Computed values

TASK predicts that C28H26Si2 (P-1) (remark: doubtful) has a hole eff. mass (directional harmonic avg.) of 5.774 m_0.
HISS gives the Rh-Ni-Cu compound Rh4NiCu5 (P3m1) (-1% biaxial strain in the (0001) plane) a theoretical band gap E_g of 0.00 eV.
r2SCAN meta-GGA gives Ta2Mo2CN3 (P3m1) (+0.5% uniaxial strain along [0001]) a volume of 10.6 Å³ per atom.
BEEF-vdW predicts that the Ti-Ni-Al compound TiNi4Al3 (I4/mmm) has a volume of 12.6 Å³ per atom.
DFT (PBEsol) gives Na2CdSTe (P3m1) a unit cell dimension a of 4.566 Å, a c-axis length of 7.149 Å, a mass density of 4.091 g cm⁻³ and a mean NN distance of 2.725 Å.
SevenNet-l3i5 (machine-learned potential) gives Y2Mo2O7 (Fd-3m) (+1.6% uniaxial strain along [001]) an E(ε) − E(0) of 1.838 meV per atom and a uniaxial normal stress (compression negative) of 2.898 GPa.
rVV10 predicts that C6H5FN2S2 (P21/c) has a theoretical smallest direct gap of 2.439 eV.
r2SCAN+D3(BJ) predicts that MgCu2F12 (P-4m2) (at 0.5 GPa) has a hole eff. mass (directional harmonic avg.) of 1.890 m_0.
r2SCAN meta-GGA predicts that In4N2AsSb (P-4m2) (+1.5% uniaxial strain along [100]) has an electronic DOS in a window of about ±0.2 eV centered on the Fermi energy of 0.225 states/eV per atom, an E(ε) − E(0) of 0.625 meV per atom and a uniaxial normal stress (compression negative) of 0.743 GPa.
OFR2 gives Sn2BiScSe2S3 (Cm) a m_e* of 0.24 m_0.
BLYP predicts that the lithium hafnium chloride LiHf2Cl6 (P-31m) (at 1.5 GPa) has an electronic DOS in a window of about ±0.2 eV centered on the Fermi energy of 0.877 states/eV per atom.
r2SCAN+SOC gives Zr3Ga2 (P4/mbm) an electronic DOS in a window of about ±0.2 eV centered on the Fermi energy of 1.034 states/eV per atom.
LAK predicts that zinc diphosphide (Pna21) has a theoretical smallest direct gap of 2.286 eV. Measurements on ZnP2 (P43212) find a smallest direct gap of 2.46 eV (at an unstated temperature).
DFT-LDA predicts that IBr3 (P-1) (at 1 GPa) has a theoretical band gap E_g of 0.88 eV.
HSE06 hybrid DFT predicts that indium gallium zinc oxide (R3m) (+1.5% biaxial strain in the (10-10) plane, other dimensions held) has a mean NN distance of 2.007 Å, a minimum first-shell coordination distance d_min of O of 1.924 Å and a distance from O to its farthest first-shell neighbor of 2.214 Å.
SCAN gives the Pd-Au-Cu compound Pd5AuCu8 (Amm2) (at 10 GPa) an electronic DOS in a window of about ±0.4 eV centered on the Fermi energy of 0.382 states/eV per atom.
vdW-DF-C09 gives the Pt-Ag-Cu-Al compound PtAg2CuAl4 (P3m1) (remark: doubtful: it includes the strain energy of another functional's geometry) a ΔE_f of -0.33 eV/atom.
evGW0@r2SCAN predicts that Bi2Sb4SeTe8 (Cm) (+3.6% biaxial strain in the (001) plane) has a theoretical smallest direct gap of 0.303 eV.
r2SCAN meta-GGA predicts that a two-dimensional (2D) nanosheet of Hg3Ga3Se4Te2 has a ΔE_f of -0.26 eV/atom.
OFR2 gives the Ir-Co-Ag compound Ir2Co3Ag (P3m1) a magnetic moment of 1.05 μB per atom.
rev-vdW-DF2 gives Ti2S2TeSe (Pmc21) an electronic DOS in a window of about ±0.4 eV centered on the Fermi energy of 0.405 states/eV per atom.
PBEsol+SOC gives BaIrSiO6 (P312) a magnetic moment of 0.13 μB per atom.
PBEsol+SOC predicts that the Co-Pt-Pd compound Co6PtPd (P4/mmm) has an electronic DOS in a window of about ±0.2 eV centered on the Fermi energy of 1.155 states/eV per atom, a maximum spin magnetic moment on a single atom of 1.766 Bohr magnetons and a maximum on-site orbital magnetic moment (absolute value) of 0.081 Bohr magnetons.
r2SCAN meta-GGA predicts that diplatinum silicide (I4/mmm) has a volume of 15.4 Å³ per atom. In the lab, it shows a volume of 15.49 Å³/atom (diffraction).
DFT (PBEsol) gives the sodium barium phosphide NaBaP (F-43m) (remark: without LO-TO splitting) a maximum zone-center phonon frequency (no LO-TO splitting) of 194 cm^-1.
PET-OMAD-S (machine-learned potential) gives the rubidium silver gold bromide Rb8AgAuBr6 (Immm) a shear modulus (VRH average) of 6.78 GPa, a Young's modulus (Voigt–Reuss–Hill average) of 17.23 GPa, an isotropic Poisson ratio (VRH) of 0.270, a v_L (polycrystal) of 2.401 km s⁻¹, a S-wave velocity of the polycrystalline material of 1.348 km s⁻¹ and a θ_D from elastic constants of 129.7 K.
DFT (PBEsol) gives the Ca-Co-Sn compound CaCoSn (P4/nmm) an electronic DOS in a window of about ±0.2 eV centered on the Fermi energy of 0.753 states/eV per atom, a spin polarisation near the Fermi level of 18.30 %, a maximum spin magnetic moment on a single atom of 0.565 Bohr magnetons, a magnetocrystalline anisotropy K per atom (K > 0 for an easy axis) of -0.020 meV per atom, a K_MCA (> 0 for an easy axis) of -0.149 MJ/m³ and a μ_orb of the most magnetic element of 0.039 Bohr magnetons.
SevenNet-0 (machine-learned potential) predicts that the tantalum aluminum oxide TaAl2O4 (Imma) has a volume of 10.6 Å³ per atom.
r2SCAN meta-GGA gives La2Pt3Cd3 (Amm2) a ΔE_f of -0.70 eV/atom.
r2SCAN+SOC predicts that hexagonal La2O3 (P-3m1) (+4.5% shear strain between [1-100] and [0001]) has an E(ε) − E(0) of 6.768 meV per atom and a σ_shear of 2.943 GPa.
PET-MAD-S 1.6+D3(BJ) (machine-learned potential) predicts that BiN2F5 (Immm) has a ΔE_f of -1.46 eV/atom.
SevenNet-l3i5 (machine-learned potential) predicts that the titanium vanadium boride Ti3VB4 (Cm) (-0.75% uniaxial strain along [100]) has an E(ε) − E(0) of 0.480 meV per atom and a uniaxial normal stress (compression negative) of -2.022 GPa.